Calculated properties

In experiments on O2Zr (phase not stated), the electron affinity is 2.5 eV.
Q: What does DFT (PBEsol) give for a (100) slab of O2Zr [P42/nmc, #137] (9.0 Å thin film)?
A: The electron affinity (EA) is 2.3 eV.

Task: estimate the PBE+D3(BJ) result for a (11-20) slab of AgAsSr [P63/mmc, #194] (8.9 Å thin film).
Answer: electron affinity (EA) 3.3 eV

Task: estimate the DFT (PBEsol) result for a (0001) slab of Hf3Sb [P63/mmc, #194] (5.1 Å thin film).
Answer: mean density of states in a window of roughly ±0.2 eV centred on EF 1.132 states/eV per atom

Experiment gives Al (Fm-3m) a volume of 16.41 Å³/atom (diffraction).
Task: estimate the DFT (PBEsol) result for Al [Fm-3m, #225].
Answer: atomic volume 16 Å3/atom

Task: estimate the WC result for L12 Pd3Sc.
Answer: mean density of states in a window of roughly ±0.2 eV centred on EF 0.663 states/eV per atom and average vF 3.687 10⁵ m/s

Task: estimate the TPSS result for Ga substituting for Al (site 2 of 4) in InAl4As4Sb [Imm2] (1 in 12) (remark: doubtful: it includes the strain energy of another functional's geometry).
Answer: substitution energy 0.2 eV

Q: What does DFT (PBE) give for a neutral Hf monovacancy in GeHfO4 [Cmmm, #65] (cell size N_atoms = 24)?
A: The mean radial displacement of the defect's first coordination shell (positive outward) is 0.124 Å and the largest displacement of a host atom is 0.215 Å.

Task: estimate the revPBE result for Cu3AgCl4 [P-43m].
Answer: formation energy per atom -0.4 eV/atom

Q: What does HSE06@PBE give for the (11-20) surface of AlBN2 [R3m] (5.7 Å film)?
A: The IP is 6.2 eV.

Task: estimate the DFT (PBEsol) result for vacancy-ordered double perovskite Cl6Cs2Sn.
Answer: static k value 6

Task: estimate the SevenNet-l3i5+D3(BJ) (machine-learned potential) result for ordered SiSe0.5S1.5 [C2, #5].
Answer: polycrystalline transverse sound velocity 2.547 km/s and Debye temperature derived from elastic moduli 298.6 K

Task: estimate the DFT (PBE) result for a neutral O monovacancy (site 3 of 3) in ordered Ge0.25Si0.75O2 [C2/m, #12] (cell size N_atoms = 36).
Answer: computed largest energy gap near the Fermi level 3.806 eV and computed electronic gap between occupied and empty levels 3.806 eV

Task: estimate the DFT (PBEsol) result for a (110) slab of ordered Sn0.5Ge0.5 [F-43m, #216] (6.6 Å slab, dangling bonds saturated with H).
Answer: electron affinity (EA) 3.8 eV

Q: What does DFT (PBE) give for Ag incorporated on the Ru sublattice in Al2NiRu [P4/mmm, #123] (1 out of 8)?
A: The a-axis lattice constant is 3.005 Å, the c is 5.761 Å, the average distance from the impurity site to the 14 nearest atoms is 2.784 Å and the atomic volume change ΔΩ/Ω0 is 0.809 %.

Task: estimate the DFT-LDA result for KRbAgAlF6 [F-43m].
Answer: formation energy per atom -3.0 eV/atom

Q: What does revTPSS give for a (110) slab of chalcopyrite As2CdGe (4.2 Å thin film)?
A: The IP is 5.4 eV.